Task: estimate the r2SCAN0 result for beryl (Be$_{3}$Al$_{2}$Si$_{6}$O$_{18}$).
Answer: volume 11.5 Å³ per atom
As measured, it has a volume of 11.64 Å³/atom (diffraction).

Task: estimate the BLYP result for B1 lanthanum phosphide.
Answer: volume 29.2 Å³ per atom
Experimentally, it has a volume of 27.18 Å³/atom (diffraction).